DFT results

Crystal & Space group & Case & Functional & Remark & Result & observed \\
\hline
PdFe$_{8}$Pt$_{3}$ & P2/m, #10 & - & DFT (PBEsol) & - & average volume per atom 12.7 Å³ per atom & - \\
Tl2Ni3Se4 & Fmmm & +1.2% shear strain between [010] and [100] & HSE12 & - & calculated minimum direct energy gap 1.379 eV & - \\
RhAl$_{2}$ & I4/mmm, #139 & - & r2SCAN+SOC & - & density of states N(E) averaged over approximately E$_{F}$ ± 0.2 eV 0.274 states/eV per atom & - \\
Ir$_{5}$GaAl$_{4}$ & P4/mmm, #123 & - & SOGGA & - & average volume per atom 13.4 Å³ per atom & - \\
defect chalcopyrite CdAl$_{2}$Se$_{4}$ & I$\bar{4}$, #82 & ε$_{biax}$ = -0.8% in the (001) plane & DFT (r2SCAN) & - & average volume per atom 25.9 Å³ per atom & unstrained CdAl2Se4 (I-4): volume 25.20 Å³/atom (diffraction) \\
C$_{5}$H$_{9}$NO$_{3}$S & P1, #1 & at 4.5 GPa & r2SCAN+D3(BJ) & without LO-TO splitting & maximum zone-center phonon frequency (no LO-TO splitting) 3442 cm-1 & C5H9NO3S (P1) at ambient pressure: highest zone-centre phonon 3390 cm⁻¹ (FTIR) \\
Nb$_{3}$W$_{3}$Ga$_{2}$ & R32, #155 & ε$_{biax}$ = +1% in the (11$\bar{2}$0) plane & DFT (r2SCAN) & - & average volume per atom 16.4 Å³ per atom & - \\
Ni$_{3}$Si & Fm$\bar{3}$m, #225 & - & r2SCAN+rVV10 & - & formation energy from the elements -0.38 eV per atom & Ni3Si (β', cubic, Pm-3m): formation enthalpy -35.5 kcal/mol, or -0.385 eV/atom \\
C$_{16}$H$_{2}$Br$_{2}$F$_{10}$N$_{4}$ & P$\bar{1}$, #2 & at 6 GPa & rVV10 & - & calculated minimum direct energy gap 1.572 eV & - \\
H4MnO2F2 & C2/m & - & HSE12s & - & largest on-site spin moment 4.672 μ_B; optical transition energy (median) 17.40 eV & - \\
SbBSe & R$\bar{3}$m, #166 & (0001) biaxial strain, ε$_{∥}$ = +4.5%, ε$_{⊥}$ = 0 & DFT (LDA) & - & density of states N(E) averaged over approximately E$_{F}$ ± 0.2 eV 0.153 states/eV per atom & - \\
α-TeO$_{2}$ & - & under uniaxial strain of -1% in the [001] direction & DFT (LDA) & - & E(ε) − E(0) 0.796 meV per atom; σ (uniaxial, tension positive) -1.553 GPa & - \\
Li$_{2}$SiTeO$_{6}$ & R3, #146 & - & DFT (r2SCAN) & - & formation energy from the elements -2.05 eV per atom & - \\
iridium(III) iodide & R$\bar{3}$, no. 148 & - & r2SCAN+rVV10 & - & calculated band gap 1.51 eV & IrI3 (C2/m): band gap 1.49 eV (powder, 295 K, diffuse reflectance) \\
Mg$_{2}$Au$_{2}$Ga & Fdd2, #43 & - & r2SCAN+D4 & doubtful: it includes the strain energy of another functional's geometry & formation energy from the elements -0.42 eV per atom & - \\
MgHg$_{4}$S$_{3}$Se$_{2}$ & R3m, #160 & - & DFT (PBEsol) & - & minimum optical phonon frequency ω$_{min}$ at the Γ point (imaginary modes negative) 18.45 cm-1 & - \\